monoclinic AlNbO4 (C2/m), temperature: 300 by DFT-HSE06 -> c-axis lattice thermal conductivity at 300 K from the Boltzmann transport equation with HSE06 15.26 W/(m K); vs observed: thermal conductivity = 2 W/(m K) (polycrystal, 90.6% dense, 298 K, laser flash with DSC heat capacity)
In₂Si₂O₇ (P2₁/c, monoclinic), temperature: 300 by DFT-HSE06 -> c-axis lattice thermal conductivity at 300 K from the Boltzmann transport equation with HSE06 5.68 W/(m K)
CaV₂O₆ (C2/m, monoclinic), temperature: 300 by DFT-HSE06 -> c-axis lattice thermal conductivity at 300 K from the Boltzmann transport equation with HSE06 3.10 W/(m K)
Li₄OsH₆ (R3̄c, rhombohedral), temperature: 300 by DFT-HSE06 -> c-axis lattice thermal conductivity at 300 K from the Boltzmann transport equation with HSE06 5.34 W/(m K)
AgAlTe₂ (I4̄2d, tetragonal), temperature: 300 by DFT-HSE06 -> c-axis lattice thermal conductivity at 300 K from the Boltzmann transport equation with HSE06 1.88 W/(m K)
CdGaSbTe (R3m, rhombohedral), temperature: 300 by DFT-HSE06 -> c-axis lattice thermal conductivity at 300 K from the Boltzmann transport equation with HSE06 6.92 W/(m K)
CaNb2O6 (Pbcn), temperature: 300 by DFT-HSE06 -> c-axis lattice thermal conductivity at 300 K from the Boltzmann transport equation with HSE06 5.58 W/(m K)
AgMg₂InTe₄ (I4̄2m, tetragonal), temperature: 300 by DFT-HSE06 -> c-axis lattice thermal conductivity at 300 K from the Boltzmann transport equation with HSE06 3.22 W/(m K)
hexagonal elpasolite Cs₂NaGaF₆, temperature: 300 by DFT-HSE06 -> c-axis lattice thermal conductivity at 300 K from the Boltzmann transport equation with HSE06 0.81 W/(m K)
chalcopyrite CdGeP2 (I-42d), temperature: 300 by DFT-HSE06 -> c-axis lattice thermal conductivity at 300 K from the Boltzmann transport equation with HSE06 15.56 W/(m K); vs observed: thermal conductivity = 11 W/(m K) (300 K)
wurtzite CdS (P6₃mc, hexagonal), temperature: 300 by DFT-HSE06 -> c-axis lattice thermal conductivity at 300 K from the Boltzmann transport equation with HSE06 17.77 W/(m K); vs observed: thermal conductivity = 16 W/(m K) (greenockite, along c)
ZnBeO₂ (Pna2₁, orthorhombic), temperature: 300 by DFT-HSE06 -> c-axis lattice thermal conductivity at 300 K from the Boltzmann transport equation with HSE06 23.82 W/(m K)
AgZn₂AlTe₄ (I4̄2m, tetragonal), temperature: 300 by DFT-HSE06 -> c-axis lattice thermal conductivity at 300 K from the Boltzmann transport equation with HSE06 4.66 W/(m K)
NaCaTiTaO₆ (P2₁, monoclinic), temperature: 300 by DFT-HSE06 -> c-axis lattice thermal conductivity at 300 K from the Boltzmann transport equation with HSE06 3.26 W/(m K)
grossite CaAl₄O₇, temperature: 300 by DFT-HSE06 -> c-axis lattice thermal conductivity at 300 K from the Boltzmann transport equation with HSE06 11.85 W/(m K)
KSi₃As₃ (Pbam, orthorhombic), temperature: 300 by DFT-HSE06 -> c-axis lattice thermal conductivity at 300 K from the Boltzmann transport equation with HSE06 4.86 W/(m K)